First-principles data

Crystal	Symmetry	experimental value	Functional	Result
cesium platinide (Cs2Pt)	P6_3/mmc	-	r2SCAN+rVV10	mean atomic volume 36.0 A^3/atom
rock-salt tin monosulfide	Fm-3m	SnS (Pnma): formation enthalpy = -100 kJ/mol (298 K)	optB86b-vdW	formation energy -0.50 eV/atom
Li4ZrPt3Au2	P4/mmm	-	r²SCAN	mean atomic volume 15.2 A^3/atom
NiAs-type titanium monosulfide	-	-	r2SCAN+rVV10	spectral bandwidth of optical hyperbolicity 0.00 eV; C* value in CIELAB colour space 3; lightness L* 79; colour coordinate a* 0.00; b* (yellowness/blueness) 3; smallest eigenvalue of the plasma frequency tensor 3.37 eV
KNa2Nb3O9	P3c1	-	HSE06	theoretical minimum direct band gap 3.93 eV
PdSbPo	P2_13	-	r²SCAN	mean atomic volume 25.3 A^3/atom
SrPbO3	R3c	SrPbO3 (Pnma): formation enthalpy = -949.4 kJ/mol (powder, 298.15 K, isoperibol solution calorimetry in 6M HCl)	r2SCAN+rVV10	formation energy -1.98 eV/atom
CaMgZr2N4	I-4m2	-	r²SCAN	formation energy -1.61 eV/atom